DFT results

1. Hf-Ti-Mn-Al compound Hf2TiMnAl3 (P6mm): optB86b-vdW atomic volume 16.6 Å^3/atom
2. Cu2NiSiSe2Te2 (C2): r²SCAN+rVV10 atomic volume 22.2 Å^3/atom
3. Bi4SeTe5 (R-3m): rVV10 atomic volume 35.0 Å^3/atom
4. Y-Zr-Sn compound Y3ZrSn2 (P-4m2): r2SCAN atomic volume 27.6 Å^3/atom
5. RbInAsH (P3m1): PET-OMat-S (machine-learned potential) atomic volume 27.3 Å^3/atom
6. Cd5ZnSe3Te3 (P3m1): PET-MAD-S 1.6+D3(BJ) (machine-learned potential) atomic volume 30.3 Å^3/atom
7. AuRhSe2 (R-3m): PET-OMAD-S (machine-learned potential) atomic volume 21.3 Å^3/atom
8. YZrB4 (P6/mmm), 2 + 2 superlattice: HSE12s atomic volume 11.0 Å^3/atom
9. BaLaS2F (P4/nmm), biaxial ε∥ = +0.5%, (100) plane: r²SCAN+D4 atomic volume 26.1 Å^3/atom
10. Fe-Ir compound FeIr7 (Fm-3m), at a pressure of 5 GPa: HISS (remark: not the ground state) atomic volume 13.6 Å^3/atom
11. Ir-In compound IrIn2 (C2/m), biaxial ε∥ = +4.5%, (001) plane: MACE-MPA-0 (machine-learned potential) atomic volume 21.6 Å^3/atom
12. Sc2MnRu3Si4 (C222): r2SCAN atomic volume 15.6 Å^3/atom
13. PbSn2S3 (lead tin sulfide) (P-3m1): N12 atomic volume 24.7 Å^3/atom
14. TaWMo2S8 (tantalum tungsten molybdenum sulfide) (P3m1): HSE06+D3(BJ) atomic volume 17.1 Å^3/atom
15. ScZn2 (P6/mmm): LDA atomic volume 16.0 Å^3/atom
16. AgNCO (Cmcm): rVV10 (remark: doubtful: it relaxed to a cell whose proportions differ from the given one's by over 8%) atomic volume 15.3 Å^3/atom
17. SnGe (tin germanide) (P-3m1): SevenNet-0 (machine-learned potential) atomic volume 30.1 Å^3/atom
18. TaMoS3Te (P3m1), biaxial ε∥ = -1%, (0001) plane: HSE06+D3(BJ) atomic volume 18.6 Å^3/atom
19. InY2AlN4 (indium yttrium aluminum nitride) (I-4): MACE-MPA-0+D3(BJ) (machine-learned potential) atomic volume 15.3 Å^3/atom
20. HgBiOSe (C2): WC atomic volume 21.6 Å^3/atom
21. MgCd3S4 (magnesium cadmium sulfide) (P-43m): r²SCAN+D4 atomic volume 24.4 Å^3/atom
22. Ti3Zn6SiGe2 (C2/m): r2SCAN atomic volume 14.5 Å^3/atom
23. SrC2 (P42/mnm): r²SCAN+rVV10 atomic volume 20.4 Å^3/atom; vs measured: SrC2 (I4/mmm): volume = 19.09 Å³/atom (diffraction)
24. Ra2ZnSeO6 (Fm-3m): HSE06 atomic volume 13.3 Å^3/atom